| formula | symmetry | experimental value | method | remark | computed bandgap energy [eV] |
|---|---|---|---|---|---|
| C₁₄H₁₆Cl₂PtS₂ | P-1 | - | HSE | - | 3.9 |
| Gd3Pd6Sb5 | Pmmn | - | r²SCAN | - | 0.0 |
| Si | P2₁/m | Si (phase not stated): band gap 1.12 eV (indirect, intrinsic) | r²SCAN | - | 1.0 |
| C₃₂H₃₄N₄O₆ | P-1 | - | HSE | - | 2.6 |
| CsAgSiAs₂ | Cmme | - | HSE | - | 1.1 |
| intermetallic CeIrAl | Pnma | - | r²SCAN | - | 0.0 |
| tetragonal YOF | - | YOF (R-3m): band gap 7.2 eV (powder) | HSE | - | 6.5 |
| intermetallic MoPt₉Cu₂ | P4/mmm | - | r²SCAN | - | 0.0 |
| Y2Ni7 | P63/mmc | Y2Ni7 (R-3m): band gap 0 eV (a metal, no gap) | r²SCAN | - | 0.0 |
| C₂H₄Cl₂ | Pnma | - | HSE | - | 6.9 |
| C₁₄H₂₆N₄O₈S | P1 | - | HSE | - | 6.2 |
| C₆H₉AsO₆ | R3c | - | r2SCAN+rVV10 | - | 5.1 |
| TiMoIr6 | P-6m2 | - | r²SCAN | - | 0.0 |
| CrMoSiO₆ | P4₂nm | - | HSE | - | 2.2 |
| zinc aluminum boride (ZnAl₂B₂₈) | P1 | - | HSE | - | 1.3 |
| CaAg2GaF8 | P2/m | - | HSE | - | 0.9 |
| NH₄H₂PO₃ | P2₁/c | - | HSE | - | 8.4 |
| Yb₃P₆O₆N₈ | P-3 | - | r²SCAN | - | 0.7 |
| AuRu(PO4)2 | P-1 | - | r²SCAN | - | 0.4 |
| intermetallic Sr₃Au₄Ga₄ | Immm | - | r²SCAN | - | 0.0 |
| Na3O(OH) | Ima2 | - | HSE | - | 2.8 |
| Sr₃PoO₆ | P2₁/c | - | HSE | - | 3.5 |
| potassium cobalt neptunium nitride (KCoNpN₃) | P-1 | - | HSE | - | 0.6 |
| CdBeO2 | I-42d | - | HSE | - | 2.9 |
| double perovskite Sr₂TbRuO₆ | - | - | HSE | 4f levels left out | 2.4 |
| Pb₅S₂I₆ | C2/m | optical gap 2.0 eV (single crystal, 298 K, approximate value, reflectance) | r2SCAN+rVV10 | - | 2.1 |
| C₆H₄Cl₂N₂NiO | P2/c | - | HSE | - | 2.5 |
| CoGeSe | P2₁ | - | HSE | - | 0.8 |
| Rb4P2Se6·4H2O | Pnnm | - | HSE | - | 2.5 |
| Sm₂GeB₂O₈ | Pbcn | - | HSE | 4f levels left out | 6.7 |
| AgCo(SO₄)₂ | C2/m | - | HSE | - | 0.9 |
| C₄H₆Cl₄Cu₄N₄ | P2₁/c | - | HSE | - | 1.2 |